formula; symmetry; system; measured; theory; remark; result
rhombohedral PtAl4; R-3m; keeping the NiAl4 lattice; -; PBEsol+SOC; -; density of states within about 0.2 eV of the Fermi level 0.356 states/eV per atom
Ag2CdGeSe2Te2; C2; -1% uniaxial strain along [010]; -; PET-MAD-S 1.6 (machine-learned potential); -; volume 29.2 Å³ per atom
delta-Pd2Al3; P-3m1; -1% (11-20) biaxial strain; -; hybrid DFT (HSE06); without LO-TO splitting; highest zone-center phonon frequency 348 cm⁻¹
orthorhombic Sc4GaAlN6; Amm2; -; -; DFT (r2SCAN); -; volume 10.7 Å³ per atom
rhombohedral Ga7P2As4Sb; R3m; -; -; MACE-MPA-0 (machine-learned potential); without LO-TO splitting; highest zone-center phonon frequency 349 cm⁻¹
rhombohedral tellurium trioxide (TeO3); R-3c; +1.6% uniaxial deformation along [0001], cell otherwise fixed; unstrained TeO3 (VF3-type rhombohedral (phase I, beta-TeO3), R-3c): band gap = 3.25 eV (powder); DD-PBE0; -; calculated band gap 2.95 eV
orthorhombic Rb3NaI4; Cmmm; -; -; DFT (r2SCAN); without LO-TO splitting; highest zone-center phonon frequency 107 cm⁻¹
tetragonal CsRbTeF4Br2; I-4m2; -; -; DFT (LDA); -; "mean electronic relative permittivity 2.900; long-wavelength refractive index (mean over directions) 1.703; birefringence (extraordinary less ordinary index) 0.435"
TaZnGaMg; I-4m2; -; -; MACE-MPA-0 (machine-learned potential); -; formation energy 0.07 eV per atom
tetragonal MoNiGa; I4mm; -; -; hybrid DFT (HSE06); -; "elastic constant C13 180.2 GPa; elastic constant C33 243.9 GPa; elastic constant C44 129.9 GPa; Poisson's ratio (Hill average) 0.323; longitudinal speed of sound in a polycrystal 5.826 km/s; transverse speed of sound in a polycrystal 2.977 km/s"
tetragonal Zr2RhNiCu2Al2; P-4m2; -; -; DFT (PBEsol); -; formation energy -0.56 eV per atom
Mn2FeOsSi8; I4/mmm; -; -; DFT (r2SCAN); -; "density 6.116 g/cm³; mean distance to the nearest neighbour 2.361 Å; lattice constant a 3.924 Å; lattice constant c 20.48 Å; mean distance from Fe to its 8 nearest neighbours 2.444 Å; mean distance from Os to its 8 nearest neighbours 2.444 Å"
ScPb; Cmcm; -; -; DFT (PBEsol); without LO-TO splitting; highest zone-center phonon frequency 205 cm⁻¹
CsSrInCl6; P312; -; -; DFT (PBEsol); -; "shear modulus (Hill average) 4.46 GPa; Young's modulus (Hill average) 12.00 GPa; elastic constant C11 24.37 GPa; elastic constant C12 15.49 GPa; elastic constant C13 9.24 GPa"
monoclinic Be2Si2P3As; C2; -; -; AFQMC; -; cohesive energy 4.178 eV/atom
tetragonal La2RuCuC; P4/mmm; -; -; DFT (r2SCAN); -; volume 21.7 Å³ per atom
tetragonal AlB4N5; I-4m2; -; -; hybrid DFT (HSE06); -; calculated band gap 4.66 eV
Zn3Al; P-6m2; -; -; DFT (r2SCAN); doubtful; mean Fermi velocity 9.713 10⁵ m/s
tetragonal TiSi3C4; P-4m2; 16 GPa; -; DD-r2SCANH; -; calculated smallest direct gap 2.200 eV
double perovskite strontium aluminum tantalate; Fm-3m; +1.2% [001] uniaxial strain; -; hybrid DFT (HSE06); -; "calculated smallest direct gap 5.213 eV; energy relative to the unstrained cell 1.265 meV/atom; uniaxial stress, positive in tension 2.815 GPa"
rhombohedral GaAl4N5; R3m; -; -; DFT (PBEsol); doubtful; lattice thermal conductivity along the c axis at 300 K 58.12 W/(m K)
tetragonal BaMgAsH; P4/nmm; -; -; PET-MAD-S 1.6 (machine-learned potential); -; lowest optical phonon at the zone centre (negative if imaginary) 68.37 cm⁻¹
MgMoIr2; P4/mmm; -; -; TM; -; volume 14.8 Å³ per atom
ZnSiN2; R3m; at 10 GPa; -; hybrid DFT (HSE06); -; calculated smallest direct gap 2.293 eV
tetragonal Ti2TaPb; P4/mmm; -; -; PET-OMAD-S (machine-learned potential); -; "shear modulus (Hill average) 39.30 GPa; Young's modulus (Hill average) 105.5 GPa; elastic constant C11 147.1 GPa; elastic constant C12 122.0 GPa; elastic constant C13 74.22 GPa; elastic constant C33 169.0 GPa"
rhombohedral CdZn4S2Te3; R3m; +1.6% (10-10) biaxial strain; -; DFT (PBEsol); -; "energy relative to the unstrained cell 3.877 meV/atom; mean in-plane stress, positive in tension 1.506 GPa"
monoclinic Ge7C; Pm; -; -; DFT (LDA); without LO-TO splitting; highest zone-center phonon frequency 614 cm⁻¹
monoclinic Mg2ZnCd2S2Te3; Cm; -; -; DFT (r2SCAN); -; formation energy -0.87 eV per atom
monoclinic Na2Li2HfO4; C2/m; -; -; DFT (r2SCAN); -; formation energy -2.53 eV per atom
orthorhombic Pb2NiN2; Fmmm; -; -; r2SCAN+rVV10; -; volume 17.5 Å³ per atom
rhombohedral MgZn3S2Se2; R3m; -; -; DFT (r2SCAN); doubtful: the gap is so narrow that the bands may be crossed or inverted; calculated smallest direct gap 0.504 eV
monoclinic Al4CoNi; P2/m; -; -; DFT (r2SCAN); -; "density of states within about 0.4 eV of the Fermi level 0.263 states/eV per atom; highest zone-centre vibration of the computed cell 466.8 cm⁻¹"